Simulation summary

GGA-PBE run on RuCoIrSi6 (ruthenium cobalt iridium silicide) [P3m1] finished: enthalpy of formation = -0.4 eV per atom
LDA run on intermetallic CuAl4 [C2/m], at a pressure of 10 GPa finished: length of lattice vector a = 8.885 Å, b = 2.687 Å, cell parameter along the c axis = 6.609 Å, D_calc = 4.219 g cm⁻³, mean nearest-neighbour distance = 2.570 Å, Cu-site bond length averaged over the 12 nearest neighbours = 2.632 Å
GGA-PBEsol run on intermetallic Fe9Pt2Ni [P4/mmm] finished: net spin moment = 2.2 μ_B/atom
LDA run on SnNiPF [P4/mmm], at a pressure of 4 GPa finished: net spin moment = 0.2 μ_B/atom
GGA-PBEsol run on In3AlN4 (indium aluminum nitride) [R3m] finished: average volume per atom = 14 Å³/atom
MACE-MPA-0 (machine-learned potential) run on ScGa2AlO6 (scandium gallium aluminum oxide) [Cm], +3% equibiaxial strain in (001) finished: average volume per atom = 12 Å³/atom
EAM (force field) run on Co3PtNi3 [R3m], +1% uniaxial strain along [0001] finished: average volume per atom = 12 Å³/atom
GGA-PBEsol run on TiBi2AlO6 (titanium bismuth aluminum oxide) [R3], applied [11-20]–[0001] shear of +0.75% finished: mean nearest-neighbour distance = 2.005 Å, min. Bi–1NN distance = 2.352 Å, largest Bi–ligand distance in the first coordination shell = 2.501 Å
SCAN run on BiTlS3 (bismuth thallium sulfide) [R3c], at a pressure of 0.5 GPa finished: calculated minimum vertical band gap = 0.894 eV
HSE06@PBE run on Mg2LaNbO6 (magnesium lanthanum niobium oxide) [Fm-3m] (remark: doubtful: the step to a band edge, which was taken from another method's bands, may not hold here) finished: calculated minimum vertical band gap = 1.628 eV
LDA run on Co8SiGe3 [Imm2], at a pressure of 8 GPa finished: average volume per atom = 10 Å³/atom
rev-vdW-DF2 run on AuO2F6 [P-1], at a pressure of 4 GPa finished: average volume per atom = 12 Å³/atom; vs experiment: AuO2F6 (P-1) at ambient pressure: volume 13.06 Å³/atom (diffraction)
optB88-vdW run on ZrTe2 (zirconium telluride) [P-3m1], +2.25% equibiaxial strain in (0001) finished: average volume per atom = 33 Å³/atom
GGA-PBE run on intermetallic CoNi2Cu [R3m], under uniaxial strain of +2.4% in the [11-20] direction finished: electronic DOS in a window of about ±0.2 eV centered on the Fermi energy = 1.116 states/eV per atom, average electron speed at the Fermi level = 2.777 10⁵ m/s, spin polarization P close to the Fermi level = -67.23 %, largest on-site spin moment = 1.678 μB, energy relative to the unstrained structure = 4.404 meV atom⁻¹, stress along the uniaxial loading direction (positive for tension) = 4.856 GPa
GGA-PBE run on BiVSe4 (bismuth vanadium selenide) [Cmcm] finished: average volume per atom = 33 Å³/atom
GGA-PBEsol run on Hf2NbO6 [P-3m1] finished: D_calc = 9.679 g cm⁻³, mean nearest-neighbour distance = 2.158 Å, length of lattice vector a = 3.525 Å, cell parameter along the c axis = 8.704 Å, Nb-site bond length averaged over the 8 nearest neighbours = 2.153 Å
PET-MAD-S 1.6 (machine-learned potential) run on M'-YTaO4, +2.4% equibiaxial strain in (001) finished: average volume per atom = 13 Å³/atom; vs experiment: unstrained YTaO4 (P2/c): volume 12.25 Å³/atom (diffraction)
PW91 run on SnSiO4 [Cmmm], -1.5% equibiaxial strain in (001) finished: energy relative to the unstrained structure = 5.647 meV atom⁻¹, average in-plane stress (σxx + σyy)/2 (tensile > 0) = -6.195 GPa
LAK run on MgO [Fm-3m], +4.5% biaxial strain in the (111) plane, other dimensions held finished: energy relative to the unstrained structure = 45.27 meV atom⁻¹, average in-plane stress (σxx + σyy)/2 (tensile > 0) = 16.64 GPa
PBE+D3(BJ) run on GaSe (gallium selenide), 2D form, fixed GaTe cell finished: electron affinity (EA) = 5.2 eV
GGA-PBE run on PbSb2O6-type SrSb2O6, +1.5% equibiaxial strain in (0001) finished: average volume per atom = 15 Å³/atom; vs experiment: unstrained SrSb2O6 (P-31m): volume 14.35 Å³/atom (294 K, diffraction)
PBE+U run on GdOF [Fddd] finished: largest on-site spin moment = 6.840 μB
PBE+D3(BJ) run on BiSbTe3 [P2_1/m], -1% equibiaxial strain in (001) finished: length of lattice vector a = 7.409 Å, b = 4.266 Å, cell parameter along the c axis = 10.58 Å, D_calc = 7.271 g cm⁻³, mean nearest-neighbour distance = 3.012 Å, min. Te–1NN distance = 2.931 Å
GGA-PBE run on Ba2ScNbO6 (barium scandium niobium oxide) [P4/mmm] finished: average volume per atom = 14 Å³/atom